Computed values

At the MACE-MPA-0 (machine-learned potential) level, NaLiTa$_{2}$O$_{6}$ [R3] shows a Hill-averaged shear modulus G$_{H}$ of 70.63 GPa, a modulus of elasticity (Hill average) of 172.6 GPa, a second-order elastic constant C$_{11}$ of 200.5 GPa, a second-order elastic constant C$_{12}$ of 40.97 GPa, a second-order elastic constant C$_{13}$ of 60.69 GPa and a second-order elastic constant C$_{33}$ of 206.3 GPa.
According to GGA-PBEsol, BaSrHgAs$_{2}$ [P3m1] has a Hill-averaged shear modulus G$_{H}$ of 18.19 GPa, a modulus of elasticity (Hill average) of 47.69 GPa, a second-order elastic constant C$_{11}$ of 73.56 GPa, a second-order elastic constant C$_{12}$ of 37.27 GPa, a second-order elastic constant C$_{13}$ of 30.76 GPa and a second-order elastic constant C$_{33}$ of 47.34 GPa.
At the GFN1-xTB (tight binding) level, Co3PtSi4 [R3] shows a Hill-averaged shear modulus G$_{H}$ of 50.97 GPa, a modulus of elasticity (Hill average) of 137.1 GPa, a second-order elastic constant C$_{11}$ of 224.4 GPa, a second-order elastic constant C$_{12}$ of 124.7 GPa, a second-order elastic constant C$_{13}$ of 111.0 GPa and a second-order elastic constant C$_{33}$ of 189.3 GPa.
At the r²SCAN level, B$_{6}$N$_{5}$P [Cm] shows a Hill-averaged shear modulus G$_{H}$ of 304.8 GPa, a modulus of elasticity (Hill average) of 692.4 GPa, a Poisson's ratio from the Hill-averaged bulk and shear moduli of 0.136, a calculated Vickers hardness (empirical relation) of 46.02 GPa and a v$_{L}$ (polycrystal) of 14.66 km s⁻¹.
According to PET-OMat-S (machine-learned potential), Fe$_{2}$Co$_{3}$Ni$_{3}$ [P-4m2] has a Hill-averaged shear modulus G$_{H}$ of 87.08 GPa, a modulus of elasticity (Hill average) of 224.1 GPa, a second-order elastic constant C$_{11}$ of 235.8 GPa, a second-order elastic constant C$_{12}$ of 135.7 GPa, a second-order elastic constant C$_{13}$ of 149.4 GPa and a second-order elastic constant C$_{33}$ of 237.7 GPa.
At the PET-OMAD-S (machine-learned potential) level, Be$_{5}$Zn [P6/mmm] shows a Hill-averaged shear modulus G$_{H}$ of 87.97 GPa, a modulus of elasticity (Hill average) of 206.4 GPa, a second-order elastic constant C$_{11}$ of 224.1 GPa, a second-order elastic constant C$_{12}$ of 72.57 GPa, a second-order elastic constant C$_{13}$ of 18.75 GPa and a second-order elastic constant C$_{33}$ of 279.1 GPa.
Measurements on ZrC (Fm-3m) find a shear modulus of 163.5 GPa (isotropic average), a Young's modulus of 400 GPa (B1), a C11 of 472 GPa (cubic, single crystal, 298 K), a C12 of 98.7 GPa (single crystal, 298 K, carbon-deficient, ZrC0.89 to ZrC0.94), a C44 of 159.3 GPa (rock salt, single crystal) and a Poisson's ratio of 0.196 (cubic, polycrystal, 293 K). According to PET-OMat-S (machine-learned potential), cubic ZrC has a Hill-averaged shear modulus G$_{H}$ of 155.7 GPa, a modulus of elasticity (Hill average) of 377.1 GPa, a second-order elastic constant C$_{11}$ of 448.6 GPa, a second-order elastic constant C$_{12}$ of 102.3 GPa, a second-order elastic constant C$_{44}$ of 145.0 GPa and a Poisson's ratio from the Hill-averaged bulk and shear moduli of 0.211.
In the lab, GaP (F-43m) shows a shear modulus of 56 GPa (polycrystal, 298 K), a Young's modulus of 139 GPa (polycrystal, 298 K), a C11 of 141.2 GPa (cubic ZnS structure), a C12 of 63 GPa (293 K) and a C44 of 71.6 GPa (293 K). According to AM05, 3C-GaP has a Hill-averaged shear modulus G$_{H}$ of 54.01 GPa, a modulus of elasticity (Hill average) of 133.2 GPa, a second-order elastic constant C$_{11}$ of 134.6 GPa, a second-order elastic constant C$_{12}$ of 57.27 GPa and a second-order elastic constant C$_{44}$ of 67.57 GPa.
At the MACE-MPA-0 (machine-learned potential) level, Ta$_{3}$Ru$_{2}$Rh$_{2}$Co$_{5}$ [Pmm2] shows a Hill-averaged shear modulus G$_{H}$ of 122.8 GPa, a modulus of elasticity (Hill average) of 318.4 GPa, a Poisson's ratio from the Hill-averaged bulk and shear moduli of 0.296, a v$_{L}$ (polycrystal) of 5.753 km s⁻¹, a transverse sound velocity v$_{t}$ of the polycrystalline aggregate of 3.094 km s⁻¹ and a Θ$_{D}$ (elastic) of 432.6 K.
According to PET-OMAD-S (machine-learned potential), Ga$_{4}$PSb$_{3}$ [Pmm2] has a Hill-averaged shear modulus G$_{H}$ of 29.53 GPa, a modulus of elasticity (Hill average) of 75.03 GPa, a Poisson's ratio from the Hill-averaged bulk and shear moduli of 0.271, a calculated Vickers hardness (empirical relation) of 4.458 GPa, a v$_{L}$ (polycrystal) of 4.182 km s⁻¹ and a transverse sound velocity v$_{t}$ of the polycrystalline aggregate of 2.345 km s⁻¹.
Experimentally, PbSe (Fm-3m) has a shear modulus of 25.3 GPa (300 K, ultrasonic pulse-echo), a Young's modulus of 66.9 GPa (clausthalite), a C11 of 123.7 GPa (300 K), a C12 of 19.8 GPa (rock salt, 195.8 K) and a C44 of 15.53 GPa (cubic, single crystal, 298 K). At the r2SCAN+rVV10 level, B1 PbSe shows a Hill-averaged shear modulus G$_{H}$ of 31.21 GPa, a modulus of elasticity (Hill average) of 79.00 GPa, a second-order elastic constant C$_{11}$ of 142.7 GPa, a second-order elastic constant C$_{12}$ of 12.93 GPa and a second-order elastic constant C$_{44}$ of 18.19 GPa.
At the EAM (force field) level, CoAg$_{2}$Al$_{3}$ [P3m1] (remark: doubtful: it relaxed to a cell whose proportions differ from the given one's by over 8%) shows a Hill-averaged shear modulus G$_{H}$ of 34.09 GPa, a modulus of elasticity (Hill average) of 92.05 GPa, a second-order elastic constant C$_{11}$ of 170.6 GPa, a second-order elastic constant C$_{12}$ of 91.47 GPa, a second-order elastic constant C$_{13}$ of 65.32 GPa and a second-order elastic constant C$_{33}$ of 144.4 GPa.
According to MACE-MPA-0 (machine-learned potential), NbRuMo [P3m1] has a Hill-averaged shear modulus G$_{H}$ of 68.91 GPa, a modulus of elasticity (Hill average) of 190.2 GPa, a second-order elastic constant C$_{11}$ of 390.7 GPa, a second-order elastic constant C$_{12}$ of 280.4 GPa, a second-order elastic constant C$_{13}$ of 184.8 GPa and a second-order elastic constant C$_{33}$ of 333.0 GPa.
Experimentally, CaSnO3 (Pnma) has a shear modulus of 88 GPa (powder, ultrasonic interferometry). According to LAK, cubic CaSnO$_{3}$ has a Hill-averaged shear modulus G$_{H}$ of 92.84 GPa, a modulus of elasticity (Hill average) of 235.6 GPa, a second-order elastic constant C$_{11}$ of 322.1 GPa, a second-order elastic constant C$_{12}$ of 93.65 GPa and a second-order elastic constant C$_{44}$ of 80.81 GPa.
According to GGA-PBEsol, Cu$_{2}$ScAlO$_{4}$ [P-3m1] has a Hill-averaged shear modulus G$_{H}$ of 56.46 GPa, a modulus of elasticity (Hill average) of 151.5 GPa, a second-order elastic constant C$_{11}$ of 230.8 GPa, a second-order elastic constant C$_{12}$ of 79.25 GPa and a second-order elastic constant C$_{13}$ of 108.0 GPa.
According to PET-MAD-S 1.6 (machine-learned potential), ScGa$_{2}$AlN$_{4}$ [Cm] has a Hill-averaged shear modulus G$_{H}$ of 82.66 GPa and a modulus of elasticity (Hill average) of 214.7 GPa.